First-principles data

- Zr2AlSn3 in Amm2: DFT-r2SCAN interband part of Im ε(ω) at a photon energy of 3 eV 21, interband part of Im ε(ω) at a photon energy of 5 eV 14
- orthorhombic Ag2Te in P212121, no. 19: DFT-r2SCAN reflectivity at 450 nm 44 %, reflectivity at 550 nm 46 %, reflectivity at 633 nm 47 %, reflectivity at 650 nm 47 %
- monoclinic Y6PN2S2 in C2/m, no. 12: DFT-r2SCAN N(EF) 0.38 per eV per atom
- rhombohedral NiPbSr3O6 in R-3c, no. 167: r2SCAN+U largest spin magnetic moment in an atom-centered sphere 1.66 μ_B, energy of the most stable non-altermagnetic spin configuration with respect to the most stable altermagnetic one -0.3 meV per magnetic atom
- orthorhombic PdMg2O4 in Imma, no. 74: DFT-r2SCAN effective hole mass parallel to a 1.1 m_0, mh* along c 1.7 m_0, mh* (∥ b) 8.8 m_0
- LiSb4F13 in I-4: r2SCAN+SOC Eg (r2SCAN+SOC) 5.18 eV
- monoclinic ReBr4 in C2/m, no. 12: r2SCAN+rVV10 enthalpy of formation -0.38 eV per atom
- hexagonal Zn in P63/mmc, no. 194: DFT-r2SCAN (remark: metallic, and in good metals electrons carry most of the heat) K/G 1.74, longitudinal acoustic velocity 4.07 km/s, shear wave velocity 2.32 km/s, mean sound speed 2.58 km/s, ΘD 313 K, lower limit of lattice thermal conductivity 0.81 W m⁻¹ K⁻¹; vs lab value: Zn (hcp, P63/mmc): longitudinal speed of sound 4114 m/s, or 4.114 km/s (polycrystal), transverse speed of sound 2.35 km/s; Zn (phase not stated): Debye temperature 327 K (low-temperature limit, approximate)
- tetragonal Ga2AuLiTe4 in I-4, no. 82: r2SCAN+rVV10 shortest Ga–Te bond length 2.63 Å, shortest Li–Te bond length 2.70 Å, shortest Au–Te bond length 2.73 Å
- C6H12Cl2HgN4O3 in P-1: r2SCAN+rVV10 Hg 5d orbital occupancy per atom 9.9, Hg 5d-band center vs. VBM (occupied states) -5.32 eV, C 2p orbital occupancy per atom 2.4, C 2p-band center vs. VBM (occupied states) -5.81 eV, O 2p orbital occupancy per atom 4.7, O 2p-band center vs. VBM (occupied states) -3.21 eV
- FeNb2O6 in P42/mnm: r2SCAN+U electric field gradient Vzz at Fe 17.4 ×10²¹ V/m², asymmetry parameter η of the Fe EFG tensor 0.33, electric field gradient Vzz at Nb 2.21 ×10²¹ V/m², asymmetry parameter η of the Nb EFG tensor 0.30, magnitude of the Nb quadrupole coupling constant 17.1 MHz, highest-frequency Nb NQR line 2.83 MHz
- Ra2Ce2O5 in Pbam: r2SCAN+U average Bader volume per Ra atom 29.5 Å³, average Bader volume per Ce atom 20.3 Å³, average Bader volume per O atom 17.0 Å³
- LiPbNpBr6 in P-31c: DFT-HSE06 computed bandgap 3.35 eV
- trigonal NbLiCsCl6 in P-31c, no. 163: r2SCAN+rVV10 average Bader charge of Cs 0.90 e, average Bader charge of Li 0.91 e, average Bader charge of Nb 2.22 e, average Bader charge of Cl -0.67 e
- monoclinic FePbF5 in C2/c, no. 15: r2SCAN+U Néel temperature TN 42 K, mean-field ordering temperature 164 K, Weiss temperature θW -170 K, bandwidth of the spin-wave dispersion 17 meV, max. magnon speed 10 km/s, smallest spin wave velocity 1.0 km/s
- orthorhombic VSr2O4 in Pna21, no. 33: r2SCAN+U cell volume per atom 14.7 Å^3/atom; vs lab value: VSr2O4 (I4/mmm): volume 13.22 Å³/atom (diffraction)
- triclinic MoKF4 in P-1, no. 2: r2SCAN+U magnetic moment 0.00 μB per atom
- SrMg4Ga4 in P42/nmc: DFT-r2SCAN enthalpy of formation -0.23 eV per atom
- tetragonal Sn2Pt9Ni in P4/mmm, no. 123: DFT-r2SCAN d(log moment)/d(log volume) 0.71, bulk modulus B 225 GPa
- hexagonal Al3Ru2MnTi3 in P-62m, no. 189: DFT-r2SCAN magnetic moment 0.00 μB per atom
- trigonal K2FrI3 in P-3m1, no. 164: r2SCAN+rVV10 K 3p orbital occupancy per atom 6.0, K 3p-band center vs. VBM (occupied states) -12.26 eV, I 5p orbital occupancy per atom 5.7, I 5p-band center vs. VBM (occupied states) -0.52 eV
- orthorhombic SnSc2O in Pnma, no. 62: DFT-r2SCAN (remark: metallic, and in good metals electrons carry most of the heat) K/G 2.10, longitudinal acoustic velocity 5.22 km/s, shear wave velocity 2.82 km/s, mean sound speed 3.14 km/s, ΘD 348 K, lower limit of lattice thermal conductivity 0.83 W m⁻¹ K⁻¹
- tetragonal Au2PtMg in P4/mmm, no. 123: DFT-r2SCAN bandgap calculated with spin–orbit coupling (SOC) 0.00 eV
- tetragonal Al4Mo2Zr in I4/mmm, no. 139: DFT-r2SCAN interband part of Im ε(ω) at a photon energy of 3 eV 11, interband part of Im ε(ω) at a photon energy of 5 eV 11